* hexagonal Ag3 La1 Zn2 (space group P6/mmm, hexagonal): SevenNet-0 (machine-learned potential) volume per atom 20 Å³ per atom
* CaCu4P2 (space group R-3m), +1% biaxial strain in the (0001) plane: r2SCAN strain perpendicular to the (0001) plane -0.683 %
* trigonal S5 Se1 Sn1 Zr2 (space group P3m1, trigonal), external pressure of 3 GPa: HSE06+D3(BJ) calculated energy band gap 0.9 eV
* orthorhombic As1 Nb1 P1 Ta1 (space group Pmm2, orthorhombic), -3% (001) biaxial strain: PBEsol volume per atom 16 Å³ per atom
* Hg3ZnSe4 (space group I-42m): Stillinger-Weber (force field) lowest zone-centre optic mode frequency (negative when imaginary) 67.67 cm^-1
* hexagonal Mg2 Pt1 Si1 (space group P63/mmc, hexagonal): r2SCAN+D3(BJ)-ATM volume per atom 17 Å³ per atom; vs experimental value: volume 16.73 Å³/atom (diffraction)
* ScCu4Au (space group F-43m), on the lattice of ScNi4Au: HSE06 density of states within about 0.2 eV of the Fermi energy 0.399 states/eV per atom
* Mg3Hg3Se5Te (space group P3m1): r2SCAN crystallographic density D_x 5.728 g/cm^3, avg. NN distance r_NN 2.633 Å, a 4.347 Å, c 21.21 Å, mean distance between the magnesium site and the 4 closest atoms 2.625 Å
* rhombohedral C5 Mo2 Si3 (space group R3m, rhombohedral): optB88-vdW (remark: doubtful: it includes the strain energy of another functional's geometry) formation energy 0.1 eV per atom
* 4H-Au (space group P63/mmc), started as P63/mmc: AM05 volume per atom 17 Å³ per atom; vs experimental value: Au (Fm-3m): volume 16.88 Å³/atom (293 K, diffraction)
* V2NiSi2 (space group P4/mbm): r2SCAN+rVV10 formation energy -0.5 eV per atom
* orthorhombic Ba2 O5 Rb1 Ta1 (space group Immm, orthorhombic), lattice parameters set to RbSr2TaO5 values: HSE06 calculated smallest valence-to-conduction band gap at the same k-point 5.060 eV
* cubic Li1 Mg1 Pt1 Sn1 (space group F-43m, cubic): r2SCAN volume per atom 17 Å³ per atom; vs experimental value: volume 16.36 Å³/atom (diffraction)
* tetragonal Co3 V2 (space group I4/mmm, tetragonal), external pressure of 4 GPa: r2SCAN lowest zone-centre optic mode frequency (negative when imaginary) 110.2 cm^-1
* trigonal S1 Se1 Ti1 (space group P-3m1, trigonal): vdW-DF3-opt2 formation energy -1.4 eV per atom
* tetragonal Se2 Sn1 (space group I-42d, tetragonal): AM05 lowest zone-centre optic mode frequency (negative when imaginary) 33.58 cm^-1
* Na2SrGeI6 (space group R3), on the lattice of Na2SrSnI6: LDA calculated energy band gap 2.9 eV
* Ti2ZnN MAX phase: r2SCAN volume per atom 13 Å³ per atom
* rhombohedral ordered Ga0.2Al0.8P (space group R3m, rhombohedral): r2SCAN (remark: doubtful) c-axis phonon thermal conductivity κ_ph at T = 300 K 30.83 W/m-K
* CrB-type YGe, +0.8% (001) biaxial strain: PET-OMAD-S (machine-learned potential) lowest zone-centre optic mode frequency (negative when imaginary) 101.0 cm^-1
* tetragonal As1 Br1 Cd2 (space group I-42d, tetragonal): r2SCAN lowest zone-centre optic mode frequency (negative when imaginary) 28.59 cm^-1
* tetragonal Ge2 Si1 (space group I41/amd, tetragonal), +2% biaxial strain parallel to (110), zero out-of-plane strain: Tersoff (force field) E_strain 10.05 meV per atom, mean biaxial stress (tension positive) 3.554 GPa
* tetragonal Ba2 F2 Se1 (space group I4/mmm, tetragonal): r2SCAN volume per atom 24 Å³ per atom
* Y3SiC (space group Pm-3m): SevenNet-l3i5 (machine-learned potential) (remark: without LO-TO splitting) maximum zone-center phonon frequency (no LO-TO splitting) 402 cm^-1